DFT results

Within SevenNet-l3i5 (machine-learned potential), SnSe$_2$ (Fd-3m) is found to have a longitudinal sound velocity v$_l$ (polycrystalline) of 2.907 km/s, an aggregate shear-wave velocity V$_S$ of 1.566 km/s and a Debye temperature from elastic wave velocities of 170.4 K. Measurements on SnSe2 (1T, CdI2-type, P-3m1) find a Debye temperature of 180 K (powder, calorimetric, low-temperature heat capacity).

Within DFT-PBEsol, K2AgInCl6 (Fm-3m) is found to have a longitudinal sound velocity v$_l$ (polycrystalline) of 3.823 km/s, an aggregate shear-wave velocity V$_S$ of 1.713 km/s and a Debye temperature from elastic wave velocities of 191.9 K.

In$_4$AsSb$_2$P (Pm) was studied in DFT-PBE, where its longitudinal sound velocity v$_l$ (polycrystalline) equals 3.686 km/s, its aggregate shear-wave velocity V$_S$ equals 2.003 km/s and its Debye temperature from elastic wave velocities equals 209.2 K.

Within DFT-PBEsol, CdInGaSe$_4$ (P222) is found to have a longitudinal sound velocity v$_l$ (polycrystalline) of 3.337 km/s, an aggregate shear-wave velocity V$_S$ of 1.787 km/s and a Debye temperature from elastic wave velocities of 198.4 K.

TaMnIrAl (F-43m) was studied in SevenNet-l3i5 (machine-learned potential), where its longitudinal sound velocity v$_l$ (polycrystalline) equals 4.029 km/s, its aggregate shear-wave velocity V$_S$ equals 1.256 km/s and its Debye temperature from elastic wave velocities equals 174.8 K.

Within DFT-PBE, Pd (Fm-3m) is found to have a longitudinal sound velocity v$_l$ (polycrystalline) of 4.404 km/s, an aggregate shear-wave velocity V$_S$ of 1.895 km/s and a Debye temperature from elastic wave velocities of 256.9 K. Experimentally, it has a longitudinal speed of sound of 4540 m/s (fcc, 293 K), a transverse speed of sound of 1900 m/s (fcc) and a Debye temperature of 274 K (compiled low-temperature limit).

ZrOTe (P2$_1$3) was studied in MACE-MPA-0 (machine-learned potential), where its longitudinal sound velocity v$_l$ (polycrystalline) equals 4.900 km/s, its aggregate shear-wave velocity V$_S$ equals 2.148 km/s and its Debye temperature from elastic wave velocities equals 276.5 K.

InAl2AsSb2 (Cm) was studied in DFT-PBE, where its longitudinal sound velocity v$_l$ (polycrystalline) equals 4.354 km/s, its aggregate shear-wave velocity V$_S$ equals 2.471 km/s and its Debye temperature from elastic wave velocities equals 264.1 K.

Within PET-OMat-S (machine-learned potential), diamond cubic Si is found to have a longitudinal sound velocity v$_l$ (polycrystalline) of 8.523 km/s, an aggregate shear-wave velocity V$_S$ of 5.110 km/s and a Debye temperature from elastic wave velocities of 615.8 K. In experiments on it, the longitudinal speed of sound is 9 km/s (293 K), the transverse speed of sound is 5.344 km/s (cubic, 0 K) and the Debye temperature is 645 K (compiled low-temperature limit).

Within DFT-r2SCAN, Sr$_4$Te$_3$S (Pm-3m) is found to have a longitudinal sound velocity v$_l$ (polycrystalline) of 3.962 km/s, an aggregate shear-wave velocity V$_S$ of 2.338 km/s and a Debye temperature from elastic wave velocities of 234.9 K.

SnGeSi$_{10}$ (Cm) was studied in PET-OMAD-S (machine-learned potential), where its longitudinal sound velocity v$_l$ (polycrystalline) equals 6.719 km/s, its aggregate shear-wave velocity V$_S$ equals 3.783 km/s and its Debye temperature from elastic wave velocities equals 452.6 K.

Within GFN1-xTB (tight binding), B$_3$As$_2$N (Cmc2$_1$) is found to have a longitudinal sound velocity v$_l$ (polycrystalline) of 9.160 km/s, an aggregate shear-wave velocity V$_S$ of 5.790 km/s and a Debye temperature from elastic wave velocities of 870.0 K.